Crystal  Space group  Case  Theory  Remark  Result  expt.
monoclinic In3GaP3As  Cm, monoclinic  point defect Cd(In) (site 2 of 3), 1 out of 12  PET-OMAD-S+D3(BJ) (machine-learned potential)  -  substitution energy 0.73 eV  -
InGaSSe  -  point defect Zn(Ga) in a sheet, 1 out of 9  DFT (PBE)  -  lattice constant a 3.861 Å; height between the outermost atoms 5.075 Å; mean distance from the doped site to its 4 nearest neighbours 2.490 Å; change in area per atom 0.660 %  -
orthorhombic CsCNS  Pnma, orthorhombic  (100) slab, 15.9 Å thick  DFT (PBEsol)  -  ionization energy 5.55 eV  -
beta-cristobalite silicon dioxide  I-42d, tetragonal  (110) slab, 8.8 Å thick  rSCAN  -  electron affinity 4.35 eV  SiO2 (amorphous): electron affinity 0.9 eV (300 K, approximate)
monoclinic ordered GaP0.5As0.5  Pm, monoclinic  neutral point defect Cu(i), vs. pure elements, 24 atoms/cell  PET-OMAD-S (machine-learned potential)  -  formation energy 1.33 eV  -
hexagonal CaCuP  P63/mmc, hexagonal  point defect Si(P), 1 out of 8  r2SCAN meta-GGA  -  substitution energy 1.63 eV  -
brizziite (sodium metaantimonate)  -  neutral point defect V(Sb), vs. pure elements, 40 atoms/cell  SCAN  doubtful: it includes the strain energy of another functional's geometry  formation energy 12.55 eV  -
wurtzite CdTe  P63mc  (10-10) surface, 4.0 Å film  r2SCAN+D4  -  electron affinity 3.36 eV  CdTe (F-43m): electron affinity 4.5 eV (300 K)
2H-WSSe  P63mc, hexagonal  -  PBE0@PBE  -  calculated band gap 2.03 eV  WSSe (P3m1): optical gap 1.9 eV (film, 1 layer, 0 K, photoluminescence)
MgZn2O3  P3m1  neutral O vacancy (site 1 of 6), 36-atom cell, from the pure elements  DFT-LDA  doubtful: it includes the strain energy of another functional's geometry  formation energy 6.11 eV  -
tetragonal Cd3SSe2  I-4m2, tetragonal  (100) slab, 4.3 Å thick  DFT (PBEsol)  -  electron affinity 3.88 eV  -
trigonal PtZnSn2  P-3m1, trigonal  (11-20) slab, 8.8 Å thick  DFT (PBE)  -  work function 4.39 eV  -